[GGA-PBEsol] ZrCo6Ge3Si3 (P-6m2), -1% biaxial strain in the (0001) plane: average volume per atom = 12 Å^3/atom
[r²SCAN] TaVO₄ (Pmmm, orthorhombic): average volume per atom = 11 Å^3/atom
[PET-OMat-S (machine-learned potential)] Sc₂CaHfO₆ (R3̄, rhombohedral), at 3 gigapascals: average volume per atom = 13 Å^3/atom
[BLYP] InAl3O6 (R3): average volume per atom = 10 Å^3/atom
[GGA-PBEsol] Sc2BiFeO6 (R3): average volume per atom = 12 Å^3/atom
[MEAM (force field)] C₃Si₂ (R3m, rhombohedral), -3% (112̄0) biaxial strain: average volume per atom = 8 Å^3/atom
[GGA-PBEsol] rutile-type CuF₂ (P4₂/mnm, tetragonal), -2.4% (001) biaxial strain: average volume per atom = 11 Å^3/atom; vs expt.: unstrained CuF2 (P21/c): volume = 11.45 Å³/atom (diffraction)
[GGA-PBE] Nb2CoCuSn2 (P3m1), +4.5% uniaxial strain along [1-100]: average volume per atom = 17 Å^3/atom
[GGA-PBE] Pb₂SnTiO₆ (P4/mmm, tetragonal): average volume per atom = 13 Å^3/atom
[GGA-PBEsol] CaTi2Pb2 (P4/nmm): average volume per atom = 25 Å^3/atom
[r²SCAN] Hg₂ZnTe₃ (P3m1, trigonal): average volume per atom = 33 Å^3/atom
[PET-MAD-S 1.6 (machine-learned potential)] ordered Hf₀.₅Zr₀.₅N (P4/nmm, tetragonal), -2.4% (110) biaxial strain: average volume per atom = 11 Å^3/atom
[PBE+D3(BJ)] W₂MoReSe₈ (P3m1, trigonal), at 6 gigapascals: average volume per atom = 18 Å^3/atom
[GGA-PBEsol] LaCrAsS (P4/nmm, tetragonal): average volume per atom = 22 Å^3/atom
[PET-OMAD-S (machine-learned potential)] TiSiC₂ (P3m1, trigonal): average volume per atom = 12 Å^3/atom
[LDA] h-BN, +1.5% strain applied along the [0001] axis: average volume per atom = 9 Å^3/atom; vs expt.: unstrained BN (P63/mmc): volume = 9.04 Å³/atom (diffraction)